## CdHg4ZnSe6 (Cm)
r2SCAN results
remark: doubtful: it includes the strain energy of another functional's geometry
ΔHf: -0.43 eV per atom

## (11-20)-oriented C2NbTa surface (P-6m2), t_film = 7.6 Å
PET-OMat-S (machine-learned potential) results
surface energy: 2.27 J/m^2

## SnSi2CGe2 (Imm2), (100) surface, 3.8 Å film
PBE results
calculated Eg: 0.82 eV

## AsNa2PRe2 (P4mm), neutral rhenium vacancy (V_Re), biaxially strained by +3% in the (001) plane, supercell of 24 atoms, pure-element chemical potentials
rSCAN results
remark: doubtful: it includes the strain energy of another functional's geometry
formation enthalpy: -0.27 eV

## TaNbTe5Se3 (P1)
r2SCAN results
ΔHf: -0.42 eV per atom

## HfMo4Zr (F-43m), tungsten replacing hafnium (W_Hf), sublattice concentration 1/4
PBE results
ΔE_sub: 1.68 eV

## Al3InN10Sc6 (Amm2)
r2SCAN results
remark: doubtful: the cell and its end members may not have kept one structure
mixing enthalpy with respect to I4/mmm Sc3In2N5 and I4/mmm Sc3Al2N5: 13.62 meV per atom

## HfNb2S8Sn (P3m1), neutral native niobium interstitial (Nb_i), 48-atom simulation cell
PBE+D3(BJ) results
average DOS within approximately ±0.4 eV of the Fermi level: 0.359 states/eV per atom

## HfO4Zr (Pmmn), tantalum replacing zirconium (Ta_Zr), sublattice concentration 1/8
PBEsol results
ΔE_sub: 3.43 eV

## FeMnP2Te6 (R3), atomically thin sheet, 2 ML
HSEsol results
highest spin magnetic moment among all atomic sites: 4.063 μ_B

## O4TiZr (I-4m2)
PBEsol results
calculated maximum bandgap in the neighbourhood of the Fermi energy: 2.155 eV
calculated energy separation between the highest filled and lowest empty states: 2.155 eV
lab value: O4TiZr (alloy, Pbcn): band gap 3.65 eV (diffuse reflectance at room temperature)

## TaMoS4 (P-6m2), neutral S-on-Mo antisite, 24-atom cell, from the pure elements
PET-OMat-S (machine-learned potential) results
remark: doubtful: it includes the strain energy of another functional's geometry
formation enthalpy: 5.77 eV